Calculated properties

Zr₃S₂Se₄ (P-3m1), ε_biax = -2% in the (0001) plane
functional: rVV10
cell volume per atom: 24.4 Å^3/atom

TaCo₂ (P-1)
functional: r²SCAN
remark: doubtful: the cell isn't fully relaxed
cell volume per atom: 12.9 Å^3/atom
experiment: TaCo2 (Fd-3m): volume = 12.59 Å³/atom (diffraction)

Pd5Ag (P4/mmm)
functional: HISS
cell volume per atom: 15.4 Å^3/atom

Y₃Pt₂Zn (P4/mmm)
functional: HSE
cell volume per atom: 21.6 Å^3/atom

Hf₃B₄ (Immm)
functional: HSE
cell volume per atom: 11.6 Å^3/atom

FeCoNi4 (Pmm2)
functional: GGA-PBEsol
cell volume per atom: 10.5 Å^3/atom

Cu2ThBr6 (P-31m)
functional: HSE06+D3(BJ)
cell volume per atom: 26.7 Å^3/atom

NbW₃ (Immm)
functional: mBEEF
cell volume per atom: 15.9 Å^3/atom